Q: What does HSE06 give for ordered In0.5Al0.5P (space group I-42d) (r2SCAN-optimized structure)?
A: The theoretical band gap is 2.36 eV.
Measurements on In0.5Al0.5P (alloy, F-43m) find a smallest direct gap of 2.69 eV (film, 5 K).

Task: estimate the rev-vdW-DF2 result for B1 AgBr.
Answer: lattice constant a 5.763 Å
Experiment gives AgBr (Fm-3m) a = 5.77 Å (sodium chloride structure, 298 K).